Computed values

According to DFT (r2SCAN), HfTiTa2O8 (C222, No. 21) has a highest spin magnetic moment among all atomic sites of 0.755 Bohr magnetons.
At the DFT (r2SCAN) level, ZrSi (P63/mmc, No. 194) (remark: doubtful: it includes the strain energy of another functional's geometry) shows a total-energy difference E − E_Pnma of 635.3 meV atom⁻¹.
According to DFT (r2SCAN), B4AlNP4 (R3m, No. 160) has a volumetric mass density of 2.985 g/cc, a mean nearest-neighbour distance of 1.883 Å, a lattice constant a of 3.188 Å, a lattice constant c of 39.45 Å and a mean radius of the first coordination shell around the boron site of 1.929 Å.
According to DFT (LDA), cubic Laves phase ZrZn2 has an enthalpy of formation of -0.36 eV per atom. In experiments on ZrZn2 (Fd-3m), the formation enthalpy is -148 kJ/mol (298 K).
At the SevenNet-l3i5 (machine-learned potential) level, KLaHf2Se6 (P4/mmm, No. 123) shows a bulk modulus K of 64 GPa.
According to DFT (LDA), GaAlAsSb (C2/m, No. 12) has a density of states within about 0.2 eV of the Fermi energy of 0.344 states/eV per atom and an average Fermi velocity of 10.87 10⁵ m/s.
At the SevenNet-l3i5 (machine-learned potential) level, Sb2Ga2P3Cl3 (Pmm2, No. 25) shows a volume of 24.0 Å3/atom.
According to DFT-PBEsol, Y3In2Al3N8 (Cm, No. 8) (-0.8% isotropic strain within the (001) plane) has a lattice constant a of 20.87 Å, a unit-cell edge length b of 3.178 Å, a lattice constant c of 5.633 Å, a volumetric mass density of 6.160 g/cc, a mean nearest-neighbour distance of 2.166 Å and a shortest N nearest-neighbour distance of 2.070 Å.
At the PET-OMAD-S (machine-learned potential) level, wurtzite BN shows a lowest optical phonon frequency at Γ (imaginary shown as negative) of 446.0 1/cm.
According to DFT (r2SCAN), TaN (P63mc) has a second-order elastic constant C13 of 215.1 GPa, a second-order elastic constant C33 of 549.1 GPa, a second-order elastic constant C44 of 57.33 GPa, a Poisson's ratio (Voigt–Reuss–Hill average) of 0.364, a longitudinal sound speed in the polycrystalline material of 5.427 km/s and a polycrystalline transverse sound velocity of 2.512 km/s.
At the PBE+SOC level, GaSb-I shows an enthalpy of formation of -0.16 eV per atom. Experiment gives it a formation enthalpy of -41.9 kJ/mol.
At the DFT (LDA) level, a sheet of MoSe2 (+2.4% uniaxial strain in its plane, at right angles to a shortest lattice vector, other dimensions held) shows a CBM depth below vacuum of 3.95 eV.
At the PBE+D3(BJ) level, NbWS2Te2 (P3m1, No. 156) shows a density of states within about 0.2 eV of the Fermi energy of 0.641 states/eV per atom.
At the DFT-PBEsol level, rutile GeO2 (+0.8% isotropic strain within the (001) plane) shows a theoretical energy gap of 1.92 eV. As measured, unstrained GeO2 (rutile, P42/mnm) has a band gap of 4.68 eV (10 K, optical absorption).
According to DFT-PBE, HfWNb2Si4 (Pmmm, No. 47) (at a pressure of 20 GPa) has a lattice constant a of 3.500 Å, a unit-cell edge length b of 4.476 Å, a lattice constant c of 7.364 Å, a volumetric mass density of 9.508 g/cc, a mean nearest-neighbour distance of 2.526 Å and a ⟨dNN⟩ (W site, 12-fold coordination) of 2.742 Å.
At the DFT (r2SCAN) level, MgIr2Ge (Fm-3m, No. 225) shows a volume of 14.1 Å3/atom.
According to hybrid DFT (HSE06), BiYO2Te (I4mm, No. 107) has a theoretical smallest valence-to-conduction band gap at the same k-point of 2.375 eV.
At the GFN1-xTB (tight binding) level, CuPt-ordered GaAlAs2 (R3m) (+1.2% uniaxial strain along [0001]) shows a lowest optical phonon frequency at Γ (imaginary shown as negative) of 45.32 1/cm.
At the SCAN level, Zr3Al3C5 (P63/mmc, No. 194) (cell parameters taken from Ti3Al3C5) shows a density of states within about 0.4 eV of the Fermi energy of 0.077 states/eV per atom.
According to DFT-PBEsol, In2PSb (P3m1, No. 156) (remark: without LO-TO splitting) has a highest optical phonon frequency at Γ of 292 1/cm.
According to SevenNet-0 (machine-learned potential), BiScO3 (R3m, No. 160) has a volume of 15.1 Å3/atom. As measured, BiScO3 (C2) has a volume of 13.73 Å³/atom (diffraction).
At the HSE06@PBE level, beta-Ge3N4 (P63/m, No. 176) (+1.2% isotropic strain within the (0001) plane) shows a theoretical smallest valence-to-conduction band gap at the same k-point of 3.140 eV.
According to DFT (LDA), Si5C (P3m1) has a density of states within about 0.2 eV of the Fermi energy of 0.132 states/eV per atom.
At the SevenNet-l3i5 (machine-learned potential) level, ScIn2GaO6 (R3, No. 146) ((10-10) plane strained biaxially by +3%, remaining dimensions unchanged) shows an energy difference ΔE with respect to the unstrained lattice of 23.06 meV atom⁻¹ and a ⟨σ∥⟩ (tension positive) of 9.505 GPa.
According to PET-MAD-S 1.6 (machine-learned potential), Ti2Nb3Mo3 (Pmm2, No. 25) has a volume of 16.8 Å3/atom.
According to EAM (force field), CoNi2Cu4 (Imm2, No. 44) has a volume of 11.4 Å3/atom.
At the DFT-PBEsol level, Bi2RuFeO6 (R3, No. 146) (remark: not the ground state) shows a density of states within about 0.2 eV of the Fermi energy of 0.641 states/eV per atom, a spin polarisation in the vicinity of the Fermi level of 27.76 % and a highest spin magnetic moment among all atomic sites of 3.370 Bohr magnetons.
According to DFT-PBEsol, Ga4Al4P3As5 (Pm, No. 6) has a lattice constant a of 6.825 Å, a unit-cell edge length b of 3.938 Å, a lattice constant c of 12.96 Å, a volumetric mass density of 4.072 g/cc, a mean nearest-neighbour distance of 2.397 Å and a conventional-cell β of 90.00 deg.
According to DFT-PBEsol, Mn6ZnAlC2 (P4/mmm) has a volume of 10.8 Å3/atom.
At the vdW-DF level, In2Ga3N5 (C2, No. 5) shows a theoretical smallest valence-to-conduction band gap at the same k-point of 0.450 eV. In experiments on In2Ga3N5 (alloy, P63mc), the band gap is 2.05 eV (film, optical transmission).
According to DFT-PBEsol, Ru3NiSi4 (R3, No. 146) (cell parameters taken from Co3NiSi4) has a density of states within about 0.2 eV of the Fermi energy of 0.581 states/eV per atom.
At the DFT (r2SCAN) level, KPbCl3 (Pm-3m) shows an electron effective mass m* of 0.28 mₑ.